DFT results

Measurements on ZrB2 (P6/mmm) find a formation enthalpy of -322.59 kJ/mol (298 K). MACE-MPA-0 (machine-learned potential) gives AlB2-type ZrB2 (space group P6/mmm) an E_f of -1.00 eV/atom.
rSCAN gives Pb2ZrHfSe6 (space group Cm) a calculated smallest direct gap of 1.612 eV.
DFT-r2SCAN gives BiTaCl8 (space group P2) a calculated E_gap of 2.53 eV.
In experiments on FeNbO4 (P2/c), the volume is 10.82 Å³/atom (diffraction). DFT-PBEsol gives FeNbO₄ (space group Cmmm) (remark: not the ground state) a V/N of 11.0 Å3/atom.
PBE+D3(BJ) gives CdP₂ (space group Pa3̄) (remark: doubtful: it includes the strain energy of another functional's geometry) an E_f of 0.20 eV/atom.
DFT-PBEsol gives Sr₂PdZnO₄ (space group P4/mmm) a V/N of 17.0 Å3/atom.
DFT-PBEsol gives L12 TiPd3 (space group Pm-3m) an avg. Fermi velocity vF of 2.535 10⁵ m/s.
DFT (LDA) gives Zn₂SSe (space group P4̄m2) (+2.4% axial strain along [001] at fixed cross-section) an E_strain of 3.803 meV atom⁻¹ and a uniaxial tensile stress (negative in compression) of 2.487 GPa.
rev-vdW-DF2 predicts that NbMoN2 (space group P-3m1) (P-3m1 order with 62% unlike pairs) has an average DOS within approximately ±0.4 eV of the Fermi level of 0.430 states/eV per atom.
SevenNet-0 (machine-learned potential) gives TlIn₃N₄ (space group P3m1) an elastic tensor component C44 of 37.27 GPa.
DFT-PBEsol predicts that Ta₂O₅ (space group Cmmm) (uniaxial strain ε = +0.75% along [010]) has a first-shell Ta bond distance (max.) of 2.211 Å and a mean transverse strain ε_trans of -0.214 %.
DFT-PBEsol gives GaAlN2 (space group P3m1) (P3m1 order with 50% unlike pairs) an a-axis length of 3.146 Å, a lattice constant c of 15.29 Å, a mass density of 4.741 g/cc and a mean nearest-neighbour (NN) spacing of 1.909 Å.
As measured, LaLuO3 (Pnma) has an optical gap of 5.6 eV (at an unstated temperature, on a single crystal). DFT-PBE predicts that LaLuO₃ (space group P3m1) (8 GPa) has a calculated E_gap of 4.22 eV.
DFT-PBE gives Zn2GaAl3O8 (space group Cm) (on the lattice of Zn2InAl3O8) a mean nearest-neighbour (NN) spacing of 1.947 Å and an average Ga-site bond length (6 nearest neighbors) of 2.110 Å.
Experiment gives Pd (Fm-3m) a plasma energy of 6.5 eV (crystalline, Drude fit). DFT-r2SCAN gives fcc Pd an average DOS within approximately ±0.2 eV of the Fermi level of 2.073 states/eV per atom, an avg. Fermi velocity vF of 2.919 10⁵ m/s, a direction-averaged Drude plasma frequency of 7.285 eV and a (ρλ)_avg over directions of 4.452 10⁻¹⁶ Ω m².
DFT-PBEsol gives Fe₂Co₃Pt₃ (space group P4mm) an E_f of -0.11 eV/atom.
PET-OMat-S (machine-learned potential) gives Nb₂TiC (space group P6₃/mmc) a V/N of 15.4 Å3/atom.
SCAN gives Ge₃Si₅ (space group P3m1) (remark: doubtful: it includes the strain energy of another functional's geometry) an E_f of 0.04 eV/atom.
SevenNet-0 (machine-learned potential) predicts that NbTa₃ (space group P4/mmm) (remark: without LO-TO splitting) has a highest optical phonon frequency at Γ of 120 1/cm.
LDA+U gives Gd2O3 (space group P-4m2) a net magnetic moment μ of 2.80 μB/atom.
RPBE gives BaAu3Ga4 (space group P4/mmm) a calculated E_gap of 0.00 eV.
DFT (LDA) predicts that Ge₂BiInTe₅ (space group R3m) has an average DOS within approximately ±0.2 eV of the Fermi level of 0.271 states/eV per atom.
DFT-PBE predicts that CsCl-type CsAu (space group Pm-3m) (+1% uniaxial strain along [110]) has a lowest q = 0 optical phonon frequency ν_opt (minus sign if imaginary) of 44.82 1/cm and a one-third of the trace of the high-frequency dielectric tensor of 4.945.
PBE+D3(BJ) predicts that HfVSe4 (space group P-3m1) has a V/N of 21.5 Å3/atom.